Calculated properties

DFT-PBEsol run on HgScRbBr₆ (P312) (remark: doubtful) finished: hole effective mass (harmonic mean over directions) = 2.900 m_e
DFT-r2SCAN run on PbZr₂HfO₈ (I-42m), P = 7.5 GPa finished: softest optical mode frequency at q = 0 (negative if unstable) = 60.77 1/cm, direction-averaged optical dielectric constant = 5.377, direction-averaged n(0) = 2.319, optical birefringence (extraordinary minus ordinary) = -0.134
DD-r²SCANH run on RhNaO₂ (Fd-3m) finished: theoretical smallest valence-to-conduction band gap at the same k-point = 3.322 eV; vs experiment: RhNaO2 (R-3m): band gap = 1.8 eV (298 K, UV-vis diffuse reflectance)
DFT-r2SCAN run on RhPt₃ (Pm-3m) finished: length of lattice vector a = 3.906 Å, D_calc = 19.18 g/cm^3, average distance from each atom to its closest neighbor = 2.762 Å, shortest Pt–neighbor distance in the first coordination shell = 2.762 Å, longest center-to-vertex distance in the Pt coordination polyhedron = 2.762 Å
DFT-r2SCAN run on Zn₄CdTe₅ (P3m1), (0001) in-plane biaxial strain of +2% finished: V/N = 31 Å^3/atom
DFT-r2SCAN run on TaNO (I41md), -3% biaxial strain in the (001) plane (remark: without LO-TO splitting) finished: highest-frequency Γ mode without LO–TO splitting = 784 1/cm; vs experiment: unstrained TaNO (P21/c): highest zone-centre phonon = 835 cm⁻¹ (powder, Raman at ambient conditions)
DFT-r2SCAN run on Ca₂SrAs₂ (P-3m1) finished: V/N = 31 Å^3/atom
DFT-r2SCAN run on HgLaCsBr₆ (P312), P = 1 GPa finished: theoretical E_g = 2.5 eV
HSEsol run on InPd (Pm-3m) (remark: without LO-TO splitting) finished: highest-frequency Γ mode without LO–TO splitting = 148 1/cm
ωB97X run on BaCaPI (R3m) finished: theoretical smallest valence-to-conduction band gap at the same k-point = 6.811 eV
DFT-PBEsol run on ZnBeS₂ (P-4m2), +3% biaxial strain in (001), no Poisson relaxation (remark: without LO-TO splitting) finished: highest-frequency Γ mode without LO–TO splitting = 527 1/cm
optB86b-vdW run on MnCd₂ICl₅ (Cm) finished: magnetic moment per atom = 0.6 Bohr magnetons per atom
HSE06+BSE run on GaBN₂ (P-4m2) finished: n(589 nm) with excitonic effects = 2.339
MACE-MPA-0+D3(BJ) (machine-learned potential) run on Zn₂HgS₂Se (Cm) finished: V/N = 22 Å^3/atom
r²SCAN+D4 run on Bi₄Se₃ (R-3m), using the Sb₄Se₃ cell parameters finished: density of states within about 0.4 eV of the Fermi energy = 0.150 states/eV per atom
DFT-PBEsol run on ScAg2Zn3 (P6/mmm) finished: formation energy per atom = -0.2 eV/atom